Computed values

| Formula | Space group | Case | Method | Remark | Result | experimental value |
|---|---|---|---|---|---|---|
| monoclinic Ag₂ZnSiO₄ | #7 | +1.5% biaxial strain in the (001) plane | HSE06 | - | calculated Eg (direct) 2.246 eV; energy difference ΔE with respect to the unstrained lattice 2.089 meV per atom; average in-plane stress (σxx + σyy)/2 (tensile > 0) 1.718 GPa | - |
| monoclinic SnHfSi₂O₈ | #10 | - | PET-OMAD-S (machine-learned potential) | - | VRH shear modulus G 132.5 GPa; modulus of elasticity (Hill average) 336.6 GPa; polycrystalline Poisson's ratio ν (Hill average) 0.271; aggregate compressional wave velocity VP 7.956 km/s; polycrystalline shear wave velocity 4.463 km/s; ΘD (elastic) 686.0 K | - |
| monoclinic Ba₂Rh₂Si₃Ge₃ | #5 | - | PBEsol | - | lowest zone-center optical phonon frequency (negative if imaginary) 86.03 cm^-1 | - |
| trigonal BaLaIr | #156 | - | TPSS | - | mean density of states in a window of roughly ±0.2 eV centred on EF 0.495 states/eV per atom; Fermi velocity averaged over the Fermi surface 3.736 10⁵ m/s | - |
| anatase TiO2 | I41/amd | +1.6% biaxial strain in the (001) plane | HSE06 | - | calculated bandgap 3.40 eV | unstrained TiO2 (anatase, I41/amd): band gap 3.2 eV (bulk value) |
| InGa3Sb3As | Cm | - | r²SCAN | - | mean atomic volume 28.8 Å³ per atom | - |
| Na2Li2Cd2Se3S | C2 | - | PBEsol | - | formation energy per atom -0.89 eV atom⁻¹ | - |
| trigonal CoNi₃Mn₂ | #156 | - | r²SCAN | - | calculated bandgap 0.00 eV | - |
| tetragonal ScAl₄Sb₄P | #82 | - | r²SCAN | - | polycrystalline shear wave velocity 2.389 km/s; ΘD (elastic) 260.9 K | - |
| orthorhombic CdZn₃SeTe₃ | #25 | - | PET-OMat-S (machine-learned potential) | - | formation energy per atom -0.51 eV atom⁻¹ | - |
| monoclinic Zn₄Sn₂TeSe₅ | #12 | - | HSE06 | - | formation energy per atom -0.44 eV atom⁻¹ | - |
| cubic ordered Mg₀.₂₅Cd₀.₇₅Te | #215 | - | DD-r2SCANH | - | calculated Eg (direct) 2.333 eV | - |
| orthorhombic Ga₂O₃ | #58 | - | r²SCAN | - | mean atomic volume 14.4 Å³ per atom | Ga2O3 (C2/m): volume 10.44 Å³/atom (273 K, diffraction) |
| rhombohedral Zr₂InC | #160 | - | PBEsol | - | lowest zone-center optical phonon frequency (negative if imaginary) 82.19 cm^-1 | - |
| orthorhombic ordered Sc₀.₄Al₀.₆N | #44 | - | r2SCAN+SOC | - | mean atomic volume 11.9 Å³ per atom | - |
| AgCuScAlS4 | I-4 | - | r2SCAN+D3(BJ) | - | formation energy per atom -1.17 eV atom⁻¹ | - |
| MgZn3O4 | Amm2 | - | r²SCAN | - | a-axis length 3.261 Å; b-axis length 7.802 Å; unit-cell parameter c 7.785 Å; D_calc 4.770 g/cm3; ⟨dNN⟩ 1.944 Å | - |
| orthorhombic Ga₂Al₂As₃Sb | #35 | +3% uniaxial strain along [010] | MN15 | - | calculated bandgap 2.18 eV | - |
| rhombohedral TaHfC₂ | #160 | - | BEEF-vdW | - | calculated bandgap 0.00 eV | - |
| trigonal SnIn₄Se₇ | #164 | - | r²SCAN | doubtful: it includes the strain energy of another functional's geometry | formation energy per atom -0.61 eV atom⁻¹ | - |
| hexagonal TiIrGe | #194 | - | r2SCAN+D3(BJ)+SOC | - | formation energy per atom -0.74 eV atom⁻¹ | - |
| orthorhombic TaPt₅ | #65 | at 4 GPa | PET-MAD-S 1.6 (machine-learned potential) | without LO-TO splitting | highest phonon wavenumber at q = 0 (without LO–TO splitting) 181 cm^-1 | - |
| orthorhombic Ba₂Cd₂Au₄ZnHg | #21 | - | PET-MAD-S 1.6 (machine-learned potential) | - | VRH shear modulus G 16.15 GPa; modulus of elasticity (Hill average) 44.36 GPa; polycrystalline Poisson's ratio ν (Hill average) 0.373; aggregate compressional wave velocity VP 2.791 km/s; polycrystalline shear wave velocity 1.256 km/s; ΘD (elastic) 143.9 K | - |
| monoclinic Ca₂PdPtH₈ | #12 | - | PET-MAD-S 1.6 (machine-learned potential) | - | mean atomic volume 10.8 Å³ per atom | - |